Simulation summary

Task: estimate the HSE result for C3 La1 Lu1 N6 (No. 161).
Answer: calculated smallest direct gap 5.26 eV

Q: What does HSE give for Ba2 Se4 Si1 (No. 62)?
A: The calculated smallest direct gap is 3.03 eV and the calculated band gap including spin-orbit coupling is 2.99 eV.

Task: estimate the HSE result for Nb3 O19 P3 Ti2 (No. 13).
Answer: calculated smallest direct gap 4.12 eV

Q: What does HSE give for PrCuO2 (R-3m) (remark: 4f levels left out)?
A: The calculated smallest direct gap is 3.81 eV and the calculated band gap including spin-orbit coupling is 3.65 eV.

Task: estimate the HSE result for Cs2MgS3 (P21/c).
Answer: calculated smallest direct gap 3.47 eV

Q: What does r2SCANh give for Cu1 Li3 O22 Ta8 (No. 146)?
A: The calculated smallest direct gap is 2.50 eV, the calculated band gap including spin-orbit coupling is 2.36 eV, the density is 7.71 g/cm^3 and the decomposition energy (negative if stable) is 49 meV atom⁻¹.

Q: What does r²SCAN give for As1 Ga2 Ge2 Te1 (No. 164)?
A: The calculated smallest direct gap is 0.38 eV.

Q: What does HSE give for Ru4SeS7 (R3)?
A: The calculated smallest direct gap is 1.90 eV and the calculated band gap including spin-orbit coupling is 1.59 eV.

Task: estimate the HSE result for Ba2 Hf1 O6 Sn1 (No. 225).
Answer: calculated smallest direct gap 5.96 eV and calculated band gap including spin-orbit coupling 5.95 eV

Q: What does HSE give for cubic potassium fluorosilicate?
A: The calculated smallest direct gap is 9.92 eV.
Experiment gives it an optical gap of 9.6 eV (powder, 7.3 K, exciton peak in synchrotron VUV luminescence excitation spectrum).

Task: estimate the HSE result for MgScHfN3 (C2/m).
Answer: calculated smallest direct gap 2.42 eV and calculated band gap including spin-orbit coupling 1.60 eV

Task: estimate the HSE result for As2 Hf2 O9 (No. 64).
Answer: calculated smallest direct gap 6.15 eV and calculated band gap including spin-orbit coupling 6.14 eV

Q: What does HSE give for Li2 Mg1 Se2 Si1 Te2 (No. 31)?
A: The calculated smallest direct gap is 2.10 eV and the calculated band gap including spin-orbit coupling is 2.04 eV.

Task: estimate the HSEsol result for Be1 Se2 Zn1 (No. 31).
Answer: calculated smallest direct gap 3.43 eV, calculated band gap including spin-orbit coupling 3.34 eV, density 4.97 g/cm^3 and decomposition energy (negative if stable) 29 meV atom⁻¹

Task: estimate the HSE result for Cd5 Mg7 O12 (No. 164).
Answer: calculated smallest direct gap 1.58 eV and calculated band gap including spin-orbit coupling 1.57 eV

Q: What does HSE give for Dy4 O12 Sn3 (No. 2) (remark: 4f levels left out)?
A: The calculated smallest direct gap is 4.49 eV.

Task: estimate the HSE result for Al1 As4 In3 (No. 121).
Answer: calculated smallest direct gap 0.95 eV, calculated band gap including spin-orbit coupling 0.83 eV, density 5.18 g/cm^3 and decomposition energy (negative if stable) 5 meV atom⁻¹

Task: estimate the HSE result for Ba8O(O2)7 (C2/m).
Answer: calculated smallest direct gap 3.84 eV, density 5.65 g/cm^3 and decomposition energy (negative if stable) 1 meV atom⁻¹

Task: estimate the HSE result for Br6 Ca3 O1 (No. 147).
Answer: calculated smallest direct gap 4.55 eV

Task: estimate the HSE result for Ge3 Hg1 In3 O14 Sb1 (No. 166).
Answer: calculated smallest direct gap 2.30 eV and calculated band gap including spin-orbit coupling 2.11 eV

Task: estimate the HSE result for MgNb4O10 (P1).
Answer: calculated smallest direct gap 1.32 eV

Q: What does HSE06+D3 give for BaTe (Cmcm)?
A: The calculated smallest direct gap is 1.86 eV, the calculated band gap including spin-orbit coupling is 1.80 eV, the density is 5.80 g/cm^3 and the decomposition energy (negative if stable) is 80 meV atom⁻¹.
As measured, BaTe (phase not stated) has a density of 5.13 g/cm³ (cubic).

Q: What does HSE give for MgCd2BeTe4 (I-4)?
A: The calculated smallest direct gap is 2.48 eV.

Q: What does HSE give for Be1 Cl12 Hf4 Zr2 (No. 2)?
A: The calculated smallest direct gap is 1.61 eV.

Task: estimate the HSE result for Ag2 Al3 Br2 Li3 Se6 (No. 217).
Answer: calculated smallest direct gap 3.29 eV

Task: estimate the HSE result for Cs2KYH6 (P4/mmm).
Answer: calculated smallest direct gap 1.68 eV and calculated band gap including spin-orbit coupling 1.17 eV

Q: What does HSE give for Hg3 O12 Sr1 Ti4 (No. 204)?
A: The calculated smallest direct gap is 3.06 eV and the calculated band gap including spin-orbit coupling is 2.98 eV.

Q: What does r2SCAN+rVV10 give for RbZnHTe (P21/m)?
A: The calculated smallest direct gap is 2.37 eV.

Task: estimate the HSE result for Ba1 Co1 S2 (No. 11).
Answer: calculated smallest direct gap 2.23 eV and calculated band gap including spin-orbit coupling 2.12 eV

Q: What does HSE give for Ba6Ti3Te2O18 (Immm)?
A: The calculated smallest direct gap is 3.43 eV.

Q: What does HSE give for strontium peroxide (No. 15)?
A: The calculated smallest direct gap is 5.30 eV.

Task: estimate the HSE result for Ga2OSe2 (R-3m).
Answer: calculated smallest direct gap 2.80 eV and calculated band gap including spin-orbit coupling 2.66 eV